HfZr2NbO8 (space group P2/m)
functional: MACE-MPA-0 (machine-learned potential)
volume per atom: 11 A^3/atom

PdCo2 (space group #164)
functional: DFT-PBEsol
volume per atom: 12 A^3/atom

Mn2ZnSe4 (space group #227), +1.5% uniaxial strain along [001]
functional: SevenNet-l3i5 (machine-learned potential)
volume per atom: 22 A^3/atom

KScO2 (space group R-3m)
functional: DFT-PBE
volume per atom: 14 A^3/atom

VHgCsF6 (space group #74)
functional: PBE+U
volume per atom: 18 A^3/atom

B2 W0.5Mo0.5
functional: DFT (r2SCAN)
volume per atom: 16 A^3/atom

MgHg4SeTe4 (space group #82), -0.75% uniaxial strain along [110]
functional: DFT-PBE
volume per atom: 35 A^3/atom

YTaO4 (space group Cmmm)
functional: DFT-PBE
volume per atom: 14 A^3/atom
expt.: YTaO4 (P2/c): volume 12.25 Å³/atom (diffraction)

CoPdGe4 (space group #166), at 10 GPa
functional: rVV10
volume per atom: 16 A^3/atom

PbBa (space group #63), +0.8% biaxial strain in the (001) plane
functional: MACE-MPA-0 (machine-learned potential)
volume per atom: 43 A^3/atom

ZnMgSi2N4 (space group #4), +1.6% uniaxial strain along [100]
functional: PET-OMAD-S+D3(BJ) (machine-learned potential)
volume per atom: 10 A^3/atom

ordered CdS0.6Se0.4 (space group #160), -0.5% biaxial strain in the (11-20) plane
functional: Stillinger-Weber (force field)
volume per atom: 26 A^3/atom

Ni2Co2SiGe (space group #6)
functional: DFT-PBE
volume per atom: 11 A^3/atom

Ga2In6Te7S (space group #38), -1% uniaxial strain along [100]
functional: DFT-PBEsol
volume per atom: 29 A^3/atom

TiWSi2 (space group #6), +0.8% uniaxial strain along [100]
functional: PET-MAD-S 1.6 (machine-learned potential)
remark: doubtful: it relaxed to a cell whose proportions differ from the given one's by over 8%
volume per atom: 14 A^3/atom

Al4PSbAs2 (space group #82), +2.4% biaxial strain in the (110) plane
functional: DFT (r2SCAN)
volume per atom: 25 A^3/atom

SiO2 (space group #82)
functional: PBEsol+D3(BJ)
volume per atom: 16 A^3/atom
expt.: SiO2 (P3221): volume 12.55 Å³/atom (diffraction)

Os (space group P63/mmc)
functional: DFT-PBE
volume per atom: 14 A^3/atom
expt.: volume 13.98 Å³/atom (diffraction)

Ir7Ge2Si2 (space group #156)
functional: DFT (LDA)
volume per atom: 15 A^3/atom

AlGa2ScN4 (space group #156)
functional: DFT-PBE
volume per atom: 12 A^3/atom

CrBr2 (space group #12), at 3 GPa
functional: rVV10
remark: not the ground state
volume per atom: 24 A^3/atom

ordered Sn0.25Si0.25Ge0.5 (space group #115)
functional: PET-OMAD-S (machine-learned potential)
volume per atom: 25 A^3/atom

AlB2-type NbB2
functional: DFT-PBEsol
volume per atom: 9 A^3/atom

NiFe6Mn (space group #123)
functional: MACE-MPA-0 (machine-learned potential)
volume per atom: 12 A^3/atom

β-V2Mn2O7
functional: DFT-PBE
volume per atom: 13 A^3/atom
expt.: volume 12.85 Å³/atom (diffraction)

palmierite-type V2Sr3O8, -1.2% uniaxial strain along [0001]
functional: DFT-PBEsol
volume per atom: 14 A^3/atom
expt.: unstrained V2Sr3O8 (R-3m): volume 14.10 Å³/atom (diffraction)

Pb2CGe (space group #156)
functional: PET-MAD-S 1.6 (machine-learned potential)
volume per atom: 25 A^3/atom

Cd2MgS3 (space group #119)
functional: DFT (LDA)
volume per atom: 23 A^3/atom

Cu2MnSr2O5 (space group #65)
functional: PBE+U
volume per atom: 14 A^3/atom

PtH4 (space group #109)
functional: DFT-PBEsol
volume per atom: 8 A^3/atom

SrLi4Se2Cl2 (space group #123)
functional: PET-MAD-S 1.6 (machine-learned potential)
volume per atom: 24 A^3/atom

WPdS3Se (space group #156), at 3 GPa
functional: rev-vdW-DF2
volume per atom: 18 A^3/atom